Simulation summary

| formula | space group | functional | remark | formation energy per atom [eV/atom] | observed |
|---|---|---|---|---|---|
| MgZn4O5 | R3m | r2SCAN meta-GGA | doubtful: it includes the strain energy of another functional's geometry | -1.90 | - |
| InAlO3 | Cc | DFT (PBE) | - | -2.18 | - |
| PdNiGaAl | P4mm | DFT (PBE) | doubtful: it includes the strain energy of another functional's geometry | -0.59 | - |
| rock-salt ZnO | Fm-3m | vdW-DF-C09 | - | -1.72 | ZnO (P63mc): formation enthalpy -350.46 kJ/mol (single crystal, 298.15 K, calorimetry) |
| RbLiS | P4/nmm | PET-MAD-S 1.6 (machine-learned potential) | - | -1.41 | - |
| Ga6P5As | C222 | DFT-LDA | - | -0.41 | - |
| LiNi | Pm-3m | DFT (PBE) | - | 0.16 | - |
| β-trisilicon tetranitride | P63/m | DFT (PBEsol) | - | -1.22 | formation enthalpy -828 kJ/mol (powder, 298.15 K, fluorine combustion calorimetry) |
| TiV2NbSi4 | Pmm2 | SCAN | doubtful: it includes the strain energy of another functional's geometry | -0.35 | - |
| Na3LiS4 | P-3m1 | DFT (PBEsol) | - | -0.84 | - |
| SnMoSe3Te | P3m1 | optB88-vdW | - | -0.25 | - |
| HfWMo2N4 | P3m1 | MACE-MPA-0 (machine-learned potential) | - | -0.54 | - |
| NaSn2 | I4/mmm | DFT (PBE) | - | -0.11 | NaSn2 (phase not stated): formation enthalpy -20 kcal/mol, or -0.289 eV/atom (298 K) |
| Al2B2N3P | P3m1 | PBE+D3(BJ) | doubtful | -0.21 | - |
| Y2ScInN4 | Cccm | DFT (PBE) | - | -1.22 | - |
| Hf2CoNi2Si4 | Imm2 | DFT (PBE) | - | -0.31 | - |